compound & symmetry & case & method & V/N [Å3/atom] & lab value \\
\hline
pyrochlore Ho$_2$Ti$_2$O$_7$ & - & - & PBE0 & 11.5 & - \\
Li8Au & I4/mmm & - & r2SCAN & 18.1 & - \\
CoAl$_{24}$B$_7$N$_{32}$ & P1 & - & PBE0 & 9.7 & - \\
PbBi$_4$S$_7$ & Cm & - & r2SCAN+rVV10 & 25.9 & - \\
Sc$_4$As$_3$Te & Cmmm & - & r2SCAN & 21.7 & - \\
Mg$_4$Sb$_2$O$_9$ & P$\bar{3}$c1 & - & r2SCAN+rVV10 & 10.7 & - \\
NiIr$_3$Si$_2$ & P2$_1$/m & - & r2SCAN & 12.8 & - \\
Ge$_2$SiSe$_6$ & I$\bar{4}$2d & - & r2SCAN+rVV10 & 26.5 & - \\
Sr$_{16}$Cr$_7$TiSb$_8$O$_{48}$ & I4/m & - & r2SCAN+U & 12.3 & - \\
SrErAgSe$_3$ & Cmcm & - & r2SCAN+rVV10 & 24.9 & - \\
AgCuZnSiTe$_4$ & Pc & - & HSE06 & 28.5 & - \\
Sm$_5$Ir$_3$ & P4/ncc & - & r2SCAN & 24.8 & - \\
MgMo$_2$O$_4$ & Fd$\bar{3}$m & - & r2SCANh & 11.7 & - \\
B2 AuZn & Pm-3m & - & r2SCAN & 15.6 & volume 15.58 Å³/atom (diffraction) \\
Y$_2$CoGe$_6$ & Cmmm & - & r2SCAN & 19.2 & - \\
tetragonal NaNbO3 & P4/mbm & - & r2SCAN & 11.9 & NaNbO3 (Pbcm): volume 11.89 Å³/atom (diffraction) \\
V$_2$Si & Pnma & without spin polarization & r2SCAN & 13.2 & - \\
Bi$_2$Mg$_2$Te$_5$ & P$\bar{3}$m1 & - & vdW-DF-cx & 30.6 & - \\
ScMo & P4/nmm & - & r2SCAN & 19.6 & - \\
ThTi2O6 & C2/m & - & r2SCAN+rVV10 & 12.8 & volume 12.86 Å³/atom (diffraction) \\
BaCuTe$_2$ & P4/nmm & - & r2SCANh & 31.1 & - \\
CuZnPdO$_4$ & Imma & - & r2SCAN & 10.9 & - \\
HgBi$_2$ & P$\bar{3}$m1 & - & r2SCAN+rVV10 & 32.1 & - \\
CdIn$_2$GeSb$_4$ & I$\bar{4}$2m & - & HSE06+D3 & 31.7 & - \\